First-principles data

Within GGA-PBEsol, In2 N1 V3 (P4_132, no. 213) is found to have a mass per unit volume of 8.072 g/cm³, an average distance from each atom to its closest neighbor of 2.284 Å, an a of 6.884 Å and a ⟨dNN⟩ (In site, 12-fold coordination) of 2.807 Å. Within GGA-PBE, Al1 N2 Sc1 (P3m1, no. 156) is found to have a mass per unit volume of 3.306 g/cm³, an average distance from each atom to its closest neighbor of 1.952 Å, an a of 3.340 Å, a cell length c of 5.196 Å and a ⟨dNN⟩ (Sc site, 4-fold coordination) of 2.065 Å. Within GGA-PBE, GeTiO4 (Pmn21) is found to have a computed Eg^dir of 1.760 eV. Within GGA-PBE, a two-dimensional (2D) nanosheet of Ge1 Sb4 Sn1 Te8 (uniaxial ε = +2% along the shortest lattice translation) is found to have an electron effective mass of 0.11 mₑ. C1 Hf1 N5 W5 (P3m1, no. 156) was studied in LDA (remark: doubtful: it includes the strain energy of another functional's geometry), where its E_form equals -0.69 eV/atom. Within PET-MAD-S 1.6 (machine-learned potential), As1 Ca2 (I4/mmm, no. 139) is found to have an E_form of -1.12 eV/atom. Na1 P4 Sc1 Zn4 (P2/m, no. 10) was studied in GGA-PBEsol, where its mass per unit volume equals 4.347 g/cm³, its average distance from each atom to its closest neighbor equals 2.441 Å, its a equals 6.471 Å, its unit cell dimension b equals 3.917 Å, its cell length c equals 6.835 Å and its β (conventional cell) equals 91.13 °. NbPt2Te6 (C2/m) was studied in vdW-DF-cx, where its cell volume per atom equals 26.3 Å³ per atom. V1 W1 (Cmmm, no. 65) (under biaxial strain of -4.5% in the (001) plane) was studied in GGA-PBEsol, where its density of states N(E) averaged over approximately EF ± 0.2 eV equals 0.792 states/eV per atom and its average Fermi velocity equals 5.532 10⁵ m/s. Within GGA-PBEsol, O5 Sn1 W1 (Pm, no. 6) (under biaxial strain of +0.5% in the (001) plane) is found to have a strain energy of 0.400 meV per atom and a mean in-plane stress σ∥ (positive = tensile) of 1.298 GPa. Within rSCAN, Ag1 Ta2 (P-3m1, no. 164) (remark: doubtful: it includes the strain energy of another functional's geometry) is found to have an E_form of 0.40 eV/atom. Within GGA-PBEsol, PbMg5S3Se3 (Cm) (at 8 GPa) is found to have a computed electronic band gap of 1.53 eV. Within PBE+D3(BJ), Nb1 S4 Sb1 (P-6m2, no. 187) (under biaxial strain of +2% in the (0001) plane) is found to have a frequency of the lowest Γ-point optical mode (negative values denote imaginary frequencies) of 24.92 1/cm. Within PET-OMAD-S (machine-learned potential), C5 Si4 Ta1 (R3m, no. 160) (remark: without LO-TO splitting) is found to have a top zone-centre optical mode of 844 1/cm. Within r²SCAN, SnSi7C8 (Pm) (+4.5% shear strain between [010] and [001]) is found to have a frequency of the lowest Γ-point optical mode (negative values denote imaginary frequencies) of 126.6 1/cm, a mean electronic dielectric constant ε∞ of 6.988 and a n_avg (long-wavelength limit, mean over directions) of 2.643. Within GGA-PBE, Fe1 Ni1 (P4/nmm, no. 129) (under biaxial strain of +1% in the (110) plane) is found to have a cell volume per atom of 11.4 Å³ per atom. Measurements on unstrained Fe1 Ni1 (P4/mmm) find a volume of 11.49 Å³/atom (diffraction). Al2 Co1 Ni1 (P4/mmm, no. 123) was studied in vdW-DF-C09, where its density of states N(E) averaged over approximately EF ± 0.2 eV equals 0.554 states/eV per atom and its average Fermi velocity equals 3.846 10⁵ m/s. Mg1 N2 Pb1 (P3m1, no. 156) (pressurized to 12 GPa) was studied in SCAN, where its cell volume per atom equals 14.1 Å³ per atom. tetragonal BaTiO3 (+1% equibiaxial strain in (100), other strain components zero) was studied in WC, where its computed Eg^dir equals 2.193 eV. When unstrained BaTiO3 (tetragonal, P4mm) is measured, the smallest direct gap is 3.05 eV (single crystal, 298 K, from k^2 extrapolation, optical absorption edge). Nb (Im-3m, no. 229) was studied in revTPSS, where its cell volume per atom equals 17.7 Å³ per atom. As measured, Nb (Im-3m) has a volume of 18.56 Å³/atom (diffraction). Within GGA-PBE, tetragonal Nb5Ge3 (under biaxial strain of -1.5% in the (110) plane) is found to have an a of 6.689 Å, a cell length c of 11.88 Å, a mass per unit volume of 8.532 g/cm³, an average distance from each atom to its closest neighbor of 2.622 Å, a smallest first-neighbour distance of germanium of 2.540 Å and a longest Ge bond length in the first coordination shell of 2.970 Å. When unstrained Nb5Ge3 (W5Si3 type, I4/mcm) is measured, the density is 8.55 g/cm³ (X-ray density). When unstrained Nb5Ge3 (α, Mo5Si3 type, I4/mcm) is measured, a = 10.148, c = 5.152 Å. α-cristobalite SiO2 (P41212) (-0.5% uniaxial strain along [001]) was studied in GGA-PBE, where its average transverse strain equals -0.034 %. As1 Br1 Hg1 Pb1 (R3m, no. 160) was studied in HSE, where its computed Eg^dir equals 1.729 eV. Within HSE, ZnS2O5 (Pbcn) (on the lattice of ZnSe2O5) is found to have a computed electronic band gap of 4.54 eV. Within GGA-PBE, As2 Mg1 P2 Ru6 (Amm2, no. 38) (under biaxial strain of -1% in the (001) plane) is found to have a cell volume per atom of 14.4 Å³ per atom. alpha-CsPbI3 (Pm-3m) was studied in GGA-PBE, where its isotropic Poisson ratio (VRH) equals 0.307, its isotropic aggregate VP equals 2.281 km s⁻¹, its transverse acoustic velocity vT in polycrystalline form equals 1.204 km s⁻¹ and its Debye temperature ΘD from the average sound velocity equals 106.9 K. S1 Ti1 (Cmcm, no. 63) was studied in PET-MAD-S 1.6 (machine-learned potential), where its E_form equals -1.62 eV/atom. Experimentally, S1 Ti1 (P63/mmc) has a formation enthalpy of -63.4 kcal/mol (298 K). Within SevenNet-0+D3(BJ) (machine-learned potential), Al2 Ba1 O6 Zr1 (R32, no. 155) is found to have a cell volume per atom of 10.9 Å³ per atom. Within LDA, Cd1 Te2 Zn1 (P3m1, no. 156) (under biaxial strain of -3% in the (0001) plane) (remark: without LO-TO splitting) is found to have a top zone-centre optical mode of 190 1/cm. Within rigid-ion Morse (force field), SnSiO4 (Cmmm) (-3% biaxial strain in the (001) plane, other dimensions held) is found to have a strain energy of 37.84 meV per atom and a mean in-plane stress σ∥ (positive = tensile) of -21.51 GPa. WMo3S8 (Pmm2) (-2.4% biaxial strain in the (010) plane) was studied in GFN1-xTB (tight binding) (remark: doubtful: it relaxed to a cell whose proportions differ from the given one's by over 8%), where its hole conductivity effective mass (directional harmonic mean) equals 1.050 mₑ, its strain energy equals 13.21 meV per atom and its mean in-plane stress σ∥ (positive = tensile) equals -5.230 GPa. Within rev-vdW-DF2, InCl (Cmcm) is found to have a GH of 7.25 GPa, a VRH Young's modulus of 19.04 GPa, an isotropic Poisson ratio (VRH) of 0.314, an isotropic aggregate VP of 2.514 km s⁻¹ and a transverse acoustic velocity vT in polycrystalline form of 1.309 km s⁻¹.